First-principles data

| crystal | space group | method | computed Eg [eV] | expt. |
|---|---|---|---|---|
| cubic perovskite PbSnO3 | Pm-3m | HSE06 | 3.09 | PbSnO3 (Fd-3m): band gap 2.8 eV (powder, UV-vis diffuse reflectance) |